[r2SCAN] Tc₄CoAl₂Ge (#123) (remark: the magnetic order is undecided): maximum local magnetic moment = 0.67 μB, magnetisation μ0M = 0.00 T, Fermi-level spin polarization magnitude = 0.0 %, energy change from FM to the most stable non-FM ordering = -1.3 meV per magnetic atom
[HSE06] Cs₂LaAcO₄ (#164): total magnetic moment per atom = 0.00 μB per atom
[r²SCAN+rVV10] Zr₂AlC MAX phase: total magnetic moment per atom = 0.00 μB per atom
[r2SCAN] BaIn₄P₄ (#164): calculated density = 4.89 g/cm3, E_hull (compound itself excluded from the hull) = 33 meV/atom, E_coh = 3.36 eV per atom
[r²SCAN+rVV10] CsCl₃ (#62): modulus of rigidity = 4.3 GPa, Young's modulus E = 11.7 GPa
[r²SCAN+rVV10] hexagonal potassium antimonide: calculated Kane energy EP of the lowest direct interband transition = 1.68 eV, calculated absorption onset relative to the band gap = 0.11 eV
[anisotropic Eliashberg theory in r²SCAN] TbSc₄S₅ (#12): anisotropic Eliashberg Tc (r2SCAN) = 7.6 K
[r2SCAN] TiPd3 (I4/mmm): formation energy = -0.61 eV per atom; vs experiment: TiPd3 (P63/mmc): formation enthalpy = -260 kJ/mol